First-principles data

DFT (LDA) gives Nb (space group Im-3m) a mean atomic volume of 17 Å³ per atom. Measurements on Nb (Im-3m) find a volume of 18.56 Å³/atom (diffraction).

DFT-PBEsol predicts that NiAs-type nickel antimonide (at 20 GPa) has a mean atomic volume of 15 Å³ per atom. In experiments on NiSb (P63/mmc) at ambient pressure, the volume is 17.22 Å³/atom (diffraction).

DFT-PBE gives hexagonal diamond silicon ((10-10) biaxial strain, ε = +1.5%) a mean atomic volume of 21 Å³ per atom. In the lab, unstrained Si (Fd-3m) shows a volume of 20.02 Å³/atom (300 K, diffraction).

DFT (LDA) gives dicalcium nitride (Ca2N) (space group R-3m) a mean atomic volume of 22 Å³ per atom. When Ca2N (R-3m) is measured, the volume is 24.02 Å³/atom (298 K, diffraction).

PET-MAD-S 1.6 (machine-learned potential) gives aluminum antimonide (AlSb) a mean atomic volume of 30 Å³ per atom. Measurements on AlSb (F-43m) find a volume of 28.86 Å³/atom (diffraction).

DFT-PBEsol predicts that antiperovskite InNSc3 (space group Pm-3m) has a mean atomic volume of 17 Å³ per atom. Experimentally, InNSc3 (Pm-3m) has a volume of 17.60 Å³/atom (diffraction).

DFT-PBE gives cubic strontium fluoride (space group Fm-3m) (at 6 GPa) a mean atomic volume of 16 Å³ per atom. Experimentally, SrF2 (Fm-3m) at ambient pressure has a volume of 15.54 Å³/atom (diffraction).

DFT (LDA) gives Cu2ZnGeTe4 (space group I-42m) a mean atomic volume of 26 Å³ per atom.

DFT-PBEsol gives hexagonal titanium diboride a mean atomic volume of 8 Å³ per atom. Measurements on TiB2 (P6/mmm) find a volume of 8.55 Å³/atom (diffraction).

DFT (r2SCAN) gives wurtzite silicon carbide (at 6 GPa) a mean atomic volume of 10 Å³ per atom. Experiment gives SiC (P63mc) at ambient pressure a volume of 10.34 Å³/atom (diffraction).

DFT (LDA) gives MoNb (space group Pm-3m) a mean atomic volume of 16 Å³ per atom.

DFT (r2SCAN) predicts that TaAg3 (space group Pm-3m) has a mean atomic volume of 18 Å³ per atom.

DFT (LDA) gives BaCu2Se2 (space group I4/mmm) a mean atomic volume of 20 Å³ per atom. In experiments on it, the volume is 21.52 Å³/atom (diffraction).

DFT (LDA) predicts that rock-salt aluminum nitride has a mean atomic volume of 8 Å³ per atom. When AlN (P63mc) is measured, the volume is 10.43 Å³/atom (diffraction).

DFT (r2SCAN) gives L12 Pt3Sn (space group Pm-3m) a mean atomic volume of 16 Å³ per atom. In experiments on it, the volume is 16.00 Å³/atom (diffraction).

GFN1-xTB (tight binding) predicts that zinc-blende GaAs (space group F-43m) has a mean atomic volume of 24 Å³ per atom. In the lab, it shows a volume of 22.59 Å³/atom (diffraction).

rSCAN gives I4Li3Na (space group Pm-3m) a mean atomic volume of 29 Å³ per atom.

DFT-PBEsol gives O3SZn4 (space group P-43m) a mean atomic volume of 13 Å³ per atom.

PET-OMat-S (machine-learned potential) gives BeSTeZn (space group R3m) a mean atomic volume of 22 Å³ per atom.

DFT-PBEsol predicts that B2 MoW has a mean atomic volume of 16 Å³ per atom.

PET-OMAD-S (machine-learned potential) predicts that Al4As3P (space group P-43m) has a mean atomic volume of 22 Å³ per atom.

PET-OMAD-S (machine-learned potential) gives W7Nb (space group Pm-3) a mean atomic volume of 16 Å³ per atom.

DFT (r2SCAN) predicts that β-lithium aluminide (uniaxial strain ε = +3% along [111]) has a mean atomic volume of 16 Å³ per atom.

PET-MAD-S 1.6 (machine-learned potential) predicts that rock-salt LaS (space group Fm-3m) (+1% biaxial strain in the (001) plane) has a mean atomic volume of 26 Å³ per atom. When unstrained LaS (Fm-3m) is measured, the volume is 24.24 Å³/atom (diffraction).